Calculated properties

When rubidium-intercalated graphite (RbC8) is calculated with HSE06+D3, the unit cell dimension a is 4.935 angstrom, the lattice constant b is 8.547 angstrom and the cell length c is 22.006 angstrom. Experiment gives it a = 4.95, c = 22.78 Å (on the paper's own axes). When spinel manganous ferrite in Fd-3m, no. 227 is calculated with DFT-r2SCAN, the unit cell dimension a is 8.456 angstrom. In experiments on it, a = 8.51 Å. We ran r²SCAN0 on ZnMoO4 in P-1 and found that its unit cell dimension a is 6.924 angstrom, its lattice constant b is 8.310 angstrom, its cell length c is 9.662 angstrom, its α is 96.61 °, its β angle is 106.99 ° and its unit cell angle ∠(a, b) is 101.77 °. We ran r²SCAN0 on wurtzite-derived Zn2PN3 and found that its unit cell dimension a is 9.312 angstrom, its lattice constant b is 5.431 angstrom and its cell length c is 4.894 angstrom. Experiment gives it a = 9.418, b = 5.44, c = 4.948 Å (powder X-ray diffraction, on the paper's own axes). When monoclinic nickel diphosphide in C2/c, no. 15 is calculated with r²SCAN+D4, the unit cell dimension a is 6.410 angstrom, the lattice constant b is 5.563 angstrom, the cell length c is 5.582 angstrom and the β angle is 119.28 °. Experimentally, it has a = 6.374, b = 5.616, c = 5.629 Å (single crystal, 100 K, single-crystal X-ray diffraction, on the paper's own axes). When H-phase Ti2AlN is calculated with B3LYP, the unit cell dimension a is 2.994 angstrom and the cell length c is 13.598 angstrom. Experiment gives Ti2AlN (P63/mmc) a = 2.98, c = 13.61 Å (MAX phase). We ran DFT-r2SCAN on FeSi-type PdGa and found that its unit cell dimension a is 4.909 angstrom. Experimentally, it has a = 4.897 Å (295 K, Guinier powder X-ray diffraction). We ran HSEsol on tetragonal lutetium lithium fluoride and found that its unit cell dimension a is 5.090 angstrom and its cell length c is 10.448 angstrom. In the lab, it shows a = 5.132, c = 10.59 Å (scheelite type). When Li2Mo2O5(SeO3)2 in Pmn21, no. 31 is calculated with r²SCAN+D4, the unit cell dimension a is 8.252 angstrom, the lattice constant b is 16.581 angstrom and the cell length c is 19.136 angstrom. We ran vdW-DF2 on PbF2 in Fm-3m and found that its unit cell dimension a is 6.080 angstrom. Measurements on it find a = 5.927 Å (β, fluorite type). We ran revPBE+D3 on CsGeB3O7 in Pna21 and found that its unit cell dimension a is 9.688 angstrom, its lattice constant b is 9.914 angstrom and its cell length c is 7.067 angstrom. When it is measured, a = 9.542, b = 9.823, c = 7.009 Å (293 K, diffraction, on the paper's own axes). When KIn(TeO3)2 in Pnma is calculated with BLYP, the unit cell dimension a is 13.881 angstrom, the lattice constant b is 5.967 angstrom and the cell length c is 8.933 angstrom. Experiment gives it a = 13.304, b = 5.834, c = 8.251 Å (298 K, diffraction, on the paper's own axes).